First-principles data

According to PBE, the rhombohedral ordered Cd$_{0.5}$Hg$_{0.5}$Te (11-20) surface (space group R3m) (t$_{film}$ = 9.4 Å) has an electron affinity of 4.2 eV. At the PBEsol level, the monoclinic TiTa$_2$W$_3$ (100) surface (space group P2/m) (t$_{film}$ = 8.4 Å) shows an E$_{vac}$ − E$_F$ of 4.0 eV. According to PBEsol, the clinopyroxene MgGeO$_3$ (001) surface (t$_{film}$ = 7.6 Å) (remark: doubtful: the cell's symmetry or starting geometry may have kept it from a lower structure) has an average nearest-neighbor distance of 1.802 angstrom, a distance between the top and bottom atomic planes of the slab of 6.457 angstrom and a minimum interatomic distance of 1.709 angstrom. At the r²SCAN level, a Pd$_{Ag}$ center in L12 AgAu$_3$ (space group Pm-3m) (on 1 of 8 sublattice sites) shows a D(E) averaged from about 0.4 eV below to about 0.4 eV above E$_F$ of 0.269 states/eV per atom. At the PBEsol level, WSnS2Te2 (space group Imm2) shows an average volume per atom of 28 A^3/atom. According to RPBE, the tetragonal HfNi$_2$Si$_2$ (100) surface (space group I4/mmm) (t$_{film}$ = 3.8 Å) (remark: doubtful: it includes the strain energy of another functional's geometry) has a surface energy of 1.9 J m-2. According to PBE, the orthorhombic ordered Zr$_{0.5}$Ti$_{0.5}$N (001) surface (space group Pmmn) (t$_{film}$ = 12.4 Å) has a D(E) averaged from about 0.2 eV below to about 0.2 eV above E$_F$ of 0.474 states/eV per atom. According to SevenNet-0 (machine-learned potential), rhombohedral Na$_3$AgTa$_2$Sb$_2$O$_{12}$ (space group R3) has an isotropic shear modulus μ (Hill approximation) of 76.09 GPa, a VRH Young's modulus of 194.6 GPa, a maximum zone-centre vibrational frequency of the computational cell of 852.0 cm^-1, an excess enthalpy over a mechanical mixture of R-3 Ag$_2$TaSbO$_6$ and R-3 Na$_2$TaSbO$_6$ of -0.299 meV atom⁻¹, a Poisson's ratio (Voigt–Reuss–Hill average) of 0.279 and a longitudinal wave velocity of the polycrystalline aggregate of 6.103 km/s. At the PBE level, a (010) film of HfTiSi2 (about 10 Å thick (on the ordered crystal's own axes), with Nb for the outermost Hf) shows an average nearest-neighbor distance of 2.506 angstrom, a separation of the outermost nuclei along the surface normal of 9.234 angstrom and a first-neighbor distance from a substitutional site to the film's host atoms of 2.476 angstrom. At the PBE level, the orthorhombic MgSiN$_2$ (100) surface (space group Pna2$_1$) (t$_{film}$ = 5.3 Å) shows a calculated direct band gap of 2.320 eV. Measurements on MgSiN2 (Pna21) find a smallest direct gap of 6.35 eV (film, optical transmittance). According to PBE, marcasite-type NiSb$_2$ has a D(E) averaged from about 0.4 eV below to about 0.4 eV above E$_F$ of 0.451 states/eV per atom. At the r²SCAN level, the orthorhombic Co$_2$Cu$_2$Al (110) surface (space group Imm2) (t$_{film}$ = 6.2 Å) shows an E$_{vac}$ − E$_F$ of 4.7 eV. According to PBEsol, the orthorhombic ordered Zr$_{0.5}$Ti$_{0.5}$O$_2$ (110) surface (space group Pmc2$_1$) (t$_{film}$ = 10.7 Å) has a VBM depth below vacuum of 7.4 eV. According to PBEsol, monoclinic FeCo$_2$Pd$_2$ (space group C2/m) has an average volume per atom of 12 A^3/atom. According to r²SCAN, Hf substituting for Nb in NbPO5 (space group P4/nmm) (1 in 4) has a net magnetic moment of the simulation cell (spin only) of 0.995 μB and a largest on-site spin moment of 0.267 μB. At the PBEsol level, the (010) surface of RbYCdAs2 (space group Cmc21) (7.5 Å film) shows an electron affinity of 2.9 eV. At the PBE level, a sheet of Sn2Ge2SSe3 (space group Pm) (2 layers) shows a CBM effective mass of 0.25 m_0. At the PBEsol level, the tetragonal Ni$_3$AuIn$_2$ (100) surface (space group I4mm) (t$_{film}$ = 5.8 Å) shows a calculated E$_g$ of 0.0 eV. According to PBE, the monoclinic PtPdSi$_2$ (010) surface (space group P2$_1$/m) (t$_{film}$ = 7.1 Å) has an E$_{vac}$ − E$_F$ of 4.7 eV. At the PBEsol level, Cu4InGa3O8 (space group P2/m) shows an isotropic shear modulus μ (Hill approximation) of 53.25 GPa, a VRH Young's modulus of 143.5 GPa and a Poisson's ratio (Voigt–Reuss–Hill average) of 0.347. At the PBE+D3(BJ) level, a 2D sheet of monoclinic NbSnS$_4$ (space group C2/m) (1L) shows a D(E) averaged from about 0.2 eV below to about 0.2 eV above E$_F$ of 0.446 states/eV per atom. According to r²SCAN, the β-MoSi$_2$ (0001) surface (space group P6$_2$22) (t$_{film}$ = 4.4 Å) has an average nearest-neighbor distance of 2.498 angstrom, a distance between the top and bottom atomic planes of the slab of 2.168 angstrom and a minimum interatomic distance of 2.498 angstrom. According to PBEsol, triclinic Te$_5$Se$_4$ (space group P1) has a unit-cell edge length a of 6.989 angstrom, a unit cell dimension b of 6.989 angstrom and a c-axis lattice parameter of 7.032 angstrom. At the LDA level, a sheet of GeSe2 shows an E$_{vac}$ − E$_F$ of 5.8 eV. According to HSE06, the rutile TiO$_2$ (001) surface (space group P4$_2$/mnm) (t$_{film}$ = 8.8 Å) has a calculated E$_g$ of 4.1 eV. Experimentally, bulk TiO2 (rutile, P42/mnm) has a band gap of 3.0 eV (bulk). At the r²SCAN level, the hexagonal Mn$_3$Pt (0001) surface (space group P6$_3$/mmc) (t$_{film}$ = 5.9 Å) (remark: doubtful) shows a DOS at E$_F$ of 1.583 states/eV per atom. At the WC level, Pb substituting for Nb (site 5 of 5) in Ta3Nb5N8 (space group Pm) (20% Pb) shows a D(E) averaged from about 0.4 eV below to about 0.4 eV above E$_F$ of 0.265 states/eV per atom. According to PBEsol+D3(BJ), coesite (SiO2) (space group C2/c) (remark: doubtful: it includes the strain energy of another functional's geometry) has a ΔE$_f$ of -2.8 eV/atom. In the lab, it shows a formation enthalpy of -906 kJ/mol (coesite). According to PBEsol, an As$_{S}$ center in a sheet of MoSSe (with 14.3% arsenic) (remark: doubtful) has an E$_{vac}$ − E$_F$ of 5.3 eV. According to PBEsol, C15b CaMgNi$_4$ has a D(E) averaged from about 0.4 eV below to about 0.4 eV above E$_F$ of 0.904 states/eV per atom. At the LDA level, AlGa3N4 (space group P-43m) shows an excess enthalpy over a mechanical mixture of F-43m GaN and F-43m AlN of 1.277 meV atom⁻¹. According to PBE, orthorhombic ZrTaW$_2$Si$_8$ (space group C222) (remark: doubtful: it includes the strain energy of another functional's geometry) has a ΔE$_f$ of -0.3 eV/atom.